Bi3Ni3S8 (R-3m, #166) by PET-OMat-S (machine-learned potential) → C44 21.91 GPa, Γ-point frequency of the computational cell's topmost phonon branch 320.8 cm-1
K2O6BrCl (R3m) by DFT-PBEsol → C44 12.42 GPa, Γ-point frequency of the computational cell's topmost phonon branch 922.4 cm-1, ΔE_mix vs. R3m KO3Br and R3m KO3Cl 7.786 meV atom⁻¹, VRH Poisson's ratio 0.230, polycrystalline longitudinal elastic wave velocity vl 3.307 km/s, aggregate shear-wave velocity VS 1.959 km/s
CdPbTe2 (R-3m, #166) by SevenNet-0 (machine-learned potential) → C44 15.35 GPa, VRH Poisson's ratio 0.357, polycrystalline longitudinal elastic wave velocity vl 2.742 km/s, aggregate shear-wave velocity VS 1.292 km/s, θD from the mean sound velocity 136.5 K
ordered TiAl0.5Ga0.5O3 (R3, #146) by MACE-MPA-0 (machine-learned potential) → C44 63.50 GPa, Γ-point frequency of the computational cell's topmost phonon branch 587.5 cm-1, ΔE_mix vs. R3 AlGa3O6 and R3 Ti3AlO6 66.38 meV atom⁻¹, VRH Poisson's ratio 0.332, polycrystalline longitudinal elastic wave velocity vl 7.568 km/s, aggregate shear-wave velocity VS 3.795 km/s
ordered In0.4Ga0.4Al0.2As (R3m, #160) by SevenNet-0 (machine-learned potential) → C44 18.23 GPa
Fe4Ni (I4/m) by MACE-MPA-0 (machine-learned potential) → C44 119.8 GPa, VRH Poisson's ratio 0.318, polycrystalline longitudinal elastic wave velocity vl 5.980 km/s, aggregate shear-wave velocity VS 3.088 km/s, θD from the mean sound velocity 452.5 K
GaTe2Zr6 (P-62m, #189) by PET-OMat-S (machine-learned potential) → C44 53.53 GPa, Γ-point frequency of the computational cell's topmost phonon branch 266.6 cm-1, VRH Poisson's ratio 0.311, polycrystalline longitudinal elastic wave velocity vl 4.816 km/s, aggregate shear-wave velocity VS 2.523 km/s, θD from the mean sound velocity 300.0 K
bcc Fe (Im-3m) by DFT (r2SCAN) → C44 105.3 GPa, largest atomic spin magnetic moment 2.802 μ_B, VRH Poisson's ratio 0.324, polycrystalline longitudinal elastic wave velocity vl 5.767 km/s, aggregate shear-wave velocity VS 2.941 km/s, θD from the mean sound velocity 430.0 K [observed: C44 116 GPa (α (ferrite), single crystal), ordered moment 2.2 μB (bcc, for Fe, 0 K, neutron diffraction), Poisson's ratio 0.29 (Armco iron), longitudinal speed of sound 5900 m/s (298 K), transverse speed of sound 3.24 km/s (polycrystal, 295 K), Debye temperature 467 K (α, bulk)]